Computed values

1. Ge4SSe3 [Pc], neutral Ge vacancy (site 2 of 4), 32-atom cell: HSE06 calculated widest band gap in the vicinity of the Fermi level 0.910 eV, calculated HOMO-LUMO gap 0.568 eV [experiment: GeS0.25Se0.75 (alloy, Pnma): band gap 1.27 eV (nanostructure, diffuse reflectance)]
2. ilmenite NiTiO3 [R-3], Si substituting for Ti, 1 in 8: HSE06 (remark: not the ground state) calculated widest band gap in the vicinity of the Fermi level 3.959 eV, calculated HOMO-LUMO gap 3.959 eV, cell spin magnetic moment 16 μ_B, largest atomic spin magnetic moment 1.715 μ_B
3. Cu2CdGeTe4 [I-42m]: PBEsol calculated widest band gap in the vicinity of the Fermi level 0.305 eV, calculated HOMO-LUMO gap 0.000 eV
4. Ag2Al2S3Se [C2]: DSH calculated widest band gap in the vicinity of the Fermi level 3.594 eV, calculated HOMO-LUMO gap 3.594 eV
5. TlLa$_2$NaTe$_4$ [P2/m, No. 10]: HSE06 calculated widest band gap in the vicinity of the Fermi level 1.556 eV, calculated HOMO-LUMO gap 1.556 eV
6. Rb$_2$Si$_2$Se$_5$ [C2/c, No. 15], neutral Se vacancy (site 3 of 6), 36-atom cell: PBEsol calculated widest band gap in the vicinity of the Fermi level 2.397 eV, calculated HOMO-LUMO gap 2.397 eV
7. Sc2InN3 [Pmmm]: LDA (VWN) calculated widest band gap in the vicinity of the Fermi level 0.641 eV, calculated HOMO-LUMO gap 0.641 eV
8. fluorite calcium fluoride, Ba-on-Ca substitution, 12.5% Ba: PBEsol calculated widest band gap in the vicinity of the Fermi level 6.898 eV, calculated HOMO-LUMO gap 6.898 eV [experiment: undoped CaF2 (Fm-3m): band gap 12.1 eV (bulk)]